Calculated properties

Formula	Symmetry	Theory	K0 [GPa]	experiment
Mg3Pd6Ag2Au	C2/m	GGA-PBEsol	138	-
Ta3V2W	Cmmm	GGA-PBEsol	219	-
La2CuAu	Amm2, no. 38	PET-MAD-S 1.6 (machine-learned potential)	57	-
NaCa2PO	P4/mmm	MACE-MPA-0+D3(BJ) (machine-learned potential)	64	-
ScAl4As5	I-4, no. 82	MACE-MPA-0 (machine-learned potential)	71	-
Fr2Au6Se3S	Cm, no. 8	GGA-PBEsol	12	-
Sc2AsO	R-3m	GGA-PBEsol	123	-
NaBaBi	P4/nmm, no. 129	GGA-PBEsol	25	-
BaLaZn2Sn2	P-3m1, no. 164	GGA-PBEsol	51	-
Ag5Cu4	I4/mmm, no. 139	MACE-MPA-0 (machine-learned potential)	98	-
ordered CaSe0.8Te0.2	Immm, no. 71	PET-OMat-S+D3(BJ) (machine-learned potential)	49	-
Ta2Pd5RuSi4	I4/mmm	PET-MAD-S 1.6 (machine-learned potential)	194	-
AlPOTe2Se	P1	GGA-PBEsol	18	-
V3InC2	P6_3/mmc, no. 194	GGA-PBEsol	198	-
rock-salt ZnO	Fm-3m	PET-OMAD-S (machine-learned potential)	172	bulk modulus = 202.5 GPa (powder, 300 K, high-pressure X-ray diffraction)
Ti2ZnNi3Al2	P-4m2	GGA-PBEsol	163	-
AgHg2TlSe2S2	Cm, no. 8	GGA-PBEsol	47	-
ScNiSn	F-43m	MACE-MPA-0 (machine-learned potential)	83	-
AgIn5S4Se4	P-42m, no. 111	PET-OMat-S (machine-learned potential)	26	-
BaSrNBr	R3m, no. 160	GGA-PBEsol	46	-
zinc-blende MgSe	-	LDA	51	MgSe (Fm-3m): bulk modulus = 62.8 GPa (powder, energy-dispersive X-ray diffraction under pressure)
Ca2MgNBi	P4/mmm, no. 123	PET-OMAD-S (machine-learned potential)	63	-
LiZrRhPb	F-43m, no. 216	LDA	137	-
MgCdInBi	Pmmm, no. 47	vdW-DF-C09	45	-